First-principles data

[SevenNet-0 (machine-learned potential)] chalcopyrite MgSiN₂: elastic stiffness c44 = 146.3 GPa, VRH Poisson's ratio = 0.285, longitudinal wave velocity of the polycrystalline aggregate = 9.675 km/s, S-wave velocity of the polycrystalline material = 5.308 km/s, θD^el = 796.8 K; vs lab value: MgSiN2 (Pna21): Poisson's ratio 0.246 (powder), longitudinal speed of sound 10.33 km/s (polycrystal), transverse speed of sound 5.99 km/s (polycrystal), Debye temperature 900 K (polycrystal, from elastic constants)
[PET-OMat-S (machine-learned potential)] Ga₂CS (#160): elastic stiffness c44 = 36.87 GPa
[SevenNet-l3i5+D3(BJ) (machine-learned potential)] YSc₅In₂N₈ (#160): elastic stiffness c44 = 99.91 GPa, VRH Poisson's ratio = 0.261, longitudinal wave velocity of the polycrystalline aggregate = 7.724 km/s, S-wave velocity of the polycrystalline material = 4.395 km/s, θD^el = 635.0 K
[PET-OMat-S (machine-learned potential)] CuGaAl (#166): elastic stiffness c44 = 21.45 GPa
[MACE-MPA-0 (machine-learned potential)] WVSb₂ (#187) (remark: doubtful: it relaxed to a cell whose proportions differ from the given one's by over 8%): elastic stiffness c44 = 87.85 GPa, VRH Poisson's ratio = 0.293, longitudinal wave velocity of the polycrystalline aggregate = 3.898 km/s, S-wave velocity of the polycrystalline material = 2.109 km/s, θD^el = 261.1 K
[PET-MAD-S 1.6 (machine-learned potential)] PbGe₅ (#119): elastic stiffness c44 = 35.43 GPa, VRH Poisson's ratio = 0.276, longitudinal wave velocity of the polycrystalline aggregate = 3.905 km/s, S-wave velocity of the polycrystalline material = 2.172 km/s, θD^el = 243.1 K
[PET-OMat-S (machine-learned potential)] Ta₅W₂C₇ (#166): elastic stiffness c44 = 189.0 GPa, VRH Poisson's ratio = 0.279, longitudinal wave velocity of the polycrystalline aggregate = 6.118 km/s, S-wave velocity of the polycrystalline material = 3.388 km/s, θD^el = 505.0 K
[MACE-MPA-0 (machine-learned potential)] Ba₂ScTaO₆ (#123): elastic stiffness c44 = 87.29 GPa
[BLYP] MgSnN₂ (#160): elastic stiffness c44 = 41.00 GPa, VRH Poisson's ratio = 0.271, longitudinal wave velocity of the polycrystalline aggregate = 5.972 km/s, S-wave velocity of the polycrystalline material = 3.349 km/s, θD^el = 446.1 K
[SevenNet-l3i5 (machine-learned potential)] SiSn (P3m1): elastic stiffness c44 = 19.50 GPa, VRH Poisson's ratio = 0.329, Vickers hardness predicted by an empirical model = 3.307 GPa, longitudinal wave velocity of the polycrystalline aggregate = 4.408 km/s, S-wave velocity of the polycrystalline material = 2.227 km/s, θD^el = 246.0 K
[EAM (force field)] AgMo₃ (#123) (remark: doubtful: it relaxed to a cell whose proportions differ from the given one's by over 8%): elastic stiffness c44 = 103.0 GPa, VRH Poisson's ratio = 0.305, longitudinal wave velocity of the polycrystalline aggregate = 5.747 km/s, S-wave velocity of the polycrystalline material = 3.046 km/s, θD^el = 400.6 K
[SevenNet-0+D3(BJ) (machine-learned potential)] Y₆ScInN₈ (#166): elastic stiffness c44 = 81.72 GPa, VRH Poisson's ratio = 0.278, longitudinal wave velocity of the polycrystalline aggregate = 6.691 km/s, S-wave velocity of the polycrystalline material = 3.708 km/s, θD^el = 512.0 K
[PET-OMAD-S (machine-learned potential)] Al₄C₂TeSe (#160): elastic stiffness c44 = 20.32 GPa, VRH Poisson's ratio = 0.284, longitudinal wave velocity of the polycrystalline aggregate = 5.542 km/s, S-wave velocity of the polycrystalline material = 3.046 km/s, θD^el = 387.2 K
[SevenNet-l3i5 (machine-learned potential)] Pb₂RuNbO₆ (#123): elastic stiffness c44 = 48.47 GPa, VRH Poisson's ratio = 0.329, longitudinal wave velocity of the polycrystalline aggregate = 5.312 km/s, S-wave velocity of the polycrystalline material = 2.684 km/s, θD^el = 377.2 K
[SevenNet-0 (machine-learned potential)] paraelectric LiTaO₃: elastic stiffness c44 = 98.04 GPa
[PBE+D4] Li₃Cd (#225): elastic stiffness c44 = 20.73 GPa, VRH Poisson's ratio = 0.321
[EAM (force field)] PtAg₂Au₃ (#99): elastic stiffness c44 = 44.51 GPa
[GFN1-xTB (tight binding)] Al₃PAs₂ (#186): elastic stiffness c44 = 24.91 GPa
[PET-OMat-S (machine-learned potential)] B₃NPAs (#156): elastic stiffness c44 = 128.7 GPa
[PET-OMAD-S (machine-learned potential)] NaAg₄Sb₂ (#166): elastic stiffness c44 = 9.63 GPa, VRH Poisson's ratio = 0.358, longitudinal wave velocity of the polycrystalline aggregate = 2.849 km/s, S-wave velocity of the polycrystalline material = 1.340 km/s, θD^el = 160.4 K
[PBEsol] CsCl-type RuSc: elastic stiffness c44 = 47.74 GPa, direction-averaged ωp = 7.571 eV, orientationally averaged ρλ figure of merit = 6.182 10⁻¹⁶ Ω m², VRH Poisson's ratio = 0.337, longitudinal wave velocity of the polycrystalline aggregate = 5.548 km/s, S-wave velocity of the polycrystalline material = 2.754 km/s
[PET-MAD-S 1.6+D3(BJ) (machine-learned potential)] Ag₂PtF₆ (#164) (remark: doubtful: the cell is unstable against strain in DFT): elastic stiffness c44 = 9.31 GPa, VRH Poisson's ratio = 0.391, longitudinal wave velocity of the polycrystalline aggregate = 3.342 km/s, S-wave velocity of the polycrystalline material = 1.416 km/s, θD^el = 204.8 K
[CHGNet 0.3.0 (machine-learned potential)] wurtzite ZnTe: elastic stiffness c44 = 1.13 GPa, VRH Poisson's ratio = 0.470, longitudinal wave velocity of the polycrystalline aggregate = 3.369 km/s, S-wave velocity of the polycrystalline material = 0.796 km/s, θD^el = 87.49 K; vs lab value: ZnTe (F-43m): Poisson's ratio 0.3 (isotropic average of measured elastic constants), longitudinal speed of sound 3.8 km/s (298 K), Debye temperature 223 K
[PBE] fluorite-type PtSn2 (Fm-3m): elastic stiffness c44 = 21.07 GPa, VRH Poisson's ratio = 0.376, longitudinal wave velocity of the polycrystalline aggregate = 3.484 km/s, S-wave velocity of the polycrystalline material = 1.551 km/s, θD^el = 182.1 K
[SevenNet-0 (machine-learned potential)] Sr2HfRuO6 (P4/mmm): elastic stiffness c44 = 59.56 GPa
[MACE-MPA-0 (machine-learned potential)] Ni₇Al₂Pb₂ (#187): elastic stiffness c44 = 15.09 GPa
[r2SCAN] LiPdGa₂ (#225), external pressure of 5 GPa: elastic stiffness c44 = 83.64 GPa, VRH Poisson's ratio = 0.360
[PET-MAD-S 1.6 (machine-learned potential)] GaAlP₂ (#115): elastic stiffness c44 = 62.79 GPa, VRH Poisson's ratio = 0.248, Vickers hardness predicted by an empirical model = 7.281 GPa, longitudinal wave velocity of the polycrystalline aggregate = 6.672 km/s, S-wave velocity of the polycrystalline material = 3.864 km/s, θD^el = 467.3 K
[r2SCAN] TaCd₃ (#221): elastic stiffness c44 = 67.63 GPa, VRH Poisson's ratio = 0.297, longitudinal wave velocity of the polycrystalline aggregate = 4.070 km/s, S-wave velocity of the polycrystalline material = 2.186 km/s, θD^el = 270.6 K
[PET-OMAD-S (machine-learned potential)] Ba₅Ge₃H (#140): elastic stiffness c44 = 10.72 GPa, VRH Poisson's ratio = 0.312, longitudinal wave velocity of the polycrystalline aggregate = 2.719 km/s, S-wave velocity of the polycrystalline material = 1.421 km/s, θD^el = 148.9 K
[PET-OMat-S (machine-learned potential)] ErNb (P-6m2): elastic stiffness c44 = 27.94 GPa, VRH Poisson's ratio = 0.345, longitudinal wave velocity of the polycrystalline aggregate = 3.576 km/s, S-wave velocity of the polycrystalline material = 1.740 km/s, θD^el = 204.7 K
[PBEsol] ZrSn₃Se₈ (#166): elastic stiffness c44 = 15.14 GPa